Task: estimate the LDA result for trigonal Ge2SbScTe5 [P3m1, trigonal].
Answer: formation energy from the elements -0.42 eV per atom

Experimentally, RbCl (Fm-3m) at ambient pressure has a band gap of 8.3 eV.
Task: estimate the HSE06@PBE result for rock-salt RbCl [Fm-3m] (at 6 GPa).
Answer: calculated smallest valence-to-conduction band gap at the same k-point 6.969 eV

Q: What does PBEsol give for trigonal ordered Cs0.5K0.5Br [P-3m1, trigonal]?
A: The electron band mass is 0.37 m_0.

Q: What does PBE give for tetragonal ordered W0.5Mo0.5O3 [P4/mmm, tetragonal] (at p = 3 GPa) (remark: without LO-TO splitting)?
A: The ω_max(Γ) is 990 1/cm.

When O2Si (P3121) is measured, the shear modulus is 45 GPa (quartz), the Young's modulus is 76 GPa (quartz, single crystal, whisker, along whisker axis), the Poisson's ratio is 0.08 (quartz), the longitudinal speed of sound is 5.74 km/s (quartz, single crystal, natural) and the transverse speed of sound is 4.09 km/s (295 K, Voigt-Reuss-Hill average of measured elastic constants).
Task: estimate the MACE-MPA-0 (machine-learned potential) result for α-quartz O2Si [P3121, trigonal].
Answer: arithmetic mean of the Voigt and Reuss shear moduli 42.49 GPa, modulus of elasticity (Hill average) 90.66 GPa, total-energy difference E − E_P3221 0.00 meV atom⁻¹, isotropic Poisson ratio (VRH) 0.067, longitudinal sound velocity vl (polycrystalline) 6.067 km/s and aggregate shear-wave velocity VS 4.133 km/s

Task: estimate the PBE result for trigonal GaLiS2 [P3m1, trigonal].
Answer: electron band mass 0.20 m_0

Task: estimate the AM05 result for orthorhombic O8W3 [Cmmm, orthorhombic] (biaxially strained by -1.5% in the (001) plane).
Answer: D(E) averaged from about 0.4 eV below to about 0.4 eV above EF 0.297 states/eV per atom, E_strain 12.48 meV atom⁻¹ and mean in-plane normal stress in the tension-positive convention -12.40 GPa

Experimentally, NbO2 (I41/a) has a volume of 11.68 Å³/atom (diffraction).
Task: estimate the r²SCAN result for tetragonal NbO2 [I41/amd, tetragonal].
Answer: volume 11.8 Å³/atom

Q: What does PBEsol give for tetragonal Ge3Si3VW2 [I4mm, tetragonal]?
A: The formation energy from the elements is -0.27 eV per atom.

Q: What does revTPSS give for famatinite-type AsCu3Se4 (biaxially strained by +2% in the (001) plane)?
A: The D(E) averaged from about 0.2 eV below to about 0.2 eV above EF is 0.298 states/eV per atom.

Q: What does r²SCAN give for SnNiF4 [C2/c]?
A: The highest spin magnetic moment among all atomic sites is 1.760 Bohr magnetons.

Q: What does r²SCAN give for cubic ordered Cd0.5Zn0.5Ga2O4 [F-43m, cubic] ([001] axis strained uniaxially by +3%)?
A: The volume is 11.1 Å³/atom.

Q: What does optB86b-vdW give for trigonal AlPt [P3m1, trigonal]?
A: The D(E) averaged from about 0.2 eV below to about 0.2 eV above EF is 0.388 states/eV per atom.

Q: What does PBE+D3(BJ) give for monoclinic As2I2MoTa [Cm, monoclinic]?
A: The length of lattice vector a is 12.86 Å, the b lattice parameter is 3.490 Å, the c-axis length is 6.058 Å, the theoretical density is 8.419 g/cm^3, the avg. NN distance rNN is 2.626 Å and the angle between the a and c axes of the conventional cell is 99.02 °.

Task: estimate the PBE result for CaTi2O5 [Pmmn] (at 5 GPa) (remark: doubtful).
Answer: reciprocal of the direction-averaged inverse hole effective mass 2.377 m_0

Q: What does HSE06@PBE give for tetragonal CdGaInSe4 [I-4, tetragonal] (biaxially strained by -1.5% in the (110) plane)?
A: The calculated smallest valence-to-conduction band gap at the same k-point is 1.899 eV.

Q: What does PBE0@PBE give for orthorhombic ordered Hf0.75Zr0.25Se2 [Pmm2, orthorhombic]?
A: The calculated E_gap is 1.70 eV.

When AgBr (Fm-3m) is measured, the Young's modulus is 24.7 GPa and the Poisson's ratio is 0.399. When AgBr (rock salt, Fm-3m) is measured, the shear modulus is 8.89 GPa (298 K, Hill average of single-crystal constants, ultrasonic pulse).
Task: estimate the SevenNet-0 (machine-learned potential) result for AgBr [F-43m].
Answer: arithmetic mean of the Voigt and Reuss shear moduli 3.93 GPa, modulus of elasticity (Hill average) 11.31 GPa, elastic stiffness c11 33.34 GPa, elastic stiffness c12 29.30 GPa, elastic stiffness c44 6.12 GPa and isotropic Poisson ratio (VRH) 0.439

Task: estimate the PET-OMat-S+D3(BJ) (machine-learned potential) result for tetragonal O2P2Pb2Zn3 [I4/mmm, tetragonal] ([100] axis strained uniaxially by -2.4%).
Answer: volume 16.4 Å³/atom

Q: What does LDA give for tetragonal NbO6Pb2Ru [P4/mmm, tetragonal]?
A: The D(E) averaged from about 0.2 eV below to about 0.2 eV above EF is 0.446 states/eV per atom, the DOS spin polarization near EF is -10.41 % and the highest spin magnetic moment among all atomic sites is 0.304 Bohr magnetons.

Q: What does HSE06@PBE give for monoclinic ordered Ga0.5Al0.5P0.75As0.25 [Cm, monoclinic]?
A: The calculated E_gap is 1.98 eV.

Task: estimate the r²SCAN result for hexagonal N2VW [P-6m2, hexagonal].
Answer: volume 9.4 Å³/atom

Task: estimate the PBE result for cubic GaMnPt [F-43m, cubic] (lattice fixed to that of MnPtSb) (remark: without LO-TO splitting).
Answer: ω_max(Γ) 145 1/cm

Q: What does PET-OMAD-S (machine-learned potential) give for trigonal ordered ZnS0.25Se0.25Te0.5 [P3m1, trigonal]?
A: The softest optical mode frequency at q = 0 (negative if unstable) is 22.36 1/cm.

Experimentally, Cu2S4SnZn (tetragonal) has a density of 4.49 g/cm³ (directly measured).
Task: estimate the PBEsol result for wurtzstannite Cu2S4SnZn.
Answer: length of lattice vector a 7.563 Å, b lattice parameter 6.565 Å, c-axis length 6.262 Å, theoretical density 4.694 g/cm^3 and avg. NN distance rNN 2.296 Å

Q: What does LDA give for trigonal ordered Sn0.25Si0.25Ge0.5 [P3m1, trigonal] ([11-20] axis strained uniaxially by -1.5%)?
A: The length of lattice vector a is 4.081 Å, the c-axis length is 6.754 Å, the theoretical density is 5.029 g/cm^3, the avg. NN distance rNN is 2.447 Å, the shortest bond length from Si to its first coordination sphere is 2.397 Å and the maximum first-shell Si–neighbour separation r_max is 2.531 Å.

Task: estimate the LDA result for trigonal F6GeK2 ([0001] axis strained uniaxially by -0.75%).
Answer: electron band mass 0.66 m_0

In experiments on PbS0.5Se0.5 (alloy, Fm-3m), the band gap is 0.33 eV (300 K).
Task: estimate the PBE result for tetragonal ordered PbS0.5Se0.5 [P4/mmm, tetragonal].
Answer: calculated smallest valence-to-conduction band gap at the same k-point 0.168 eV

As measured, unstrained CSi (27-layer polytype, R3m) has a volume of 10.34 Å³/atom (diffraction).
Q: What does PET-MAD-S 1.6 (machine-learned potential) give for 27R-CSi [R3m, rhombohedral] (biaxially strained by +3% in the (0001) plane)?
A: The volume is 10.9 Å³/atom.

Experiment gives HgMn (Pm-3m) an ordered moment of 3.7 μB (powder, for Mn, neutron diffraction).
Q: What does PBEsol+SOC give for CsCl-type HgMn [Pm-3m, cubic]?
A: The D(E) averaged from about 0.4 eV below to about 0.4 eV above EF is 0.604 states/eV per atom and the highest spin magnetic moment among all atomic sites is 3.839 Bohr magnetons.

Q: What does MACE-MPA-0 (machine-learned potential) give for tetragonal CdO2Sn [P4/nmm, tetragonal] (remark: doubtful: it includes the strain energy of another functional's geometry)?
A: The formation energy from the elements is -1.11 eV per atom.

Task: estimate the rSCAN result for monoclinic Al2Ga3InN6 [Cm, monoclinic] ([010] axis strained uniaxially by +1%).
Answer: electron band mass 0.21 m_0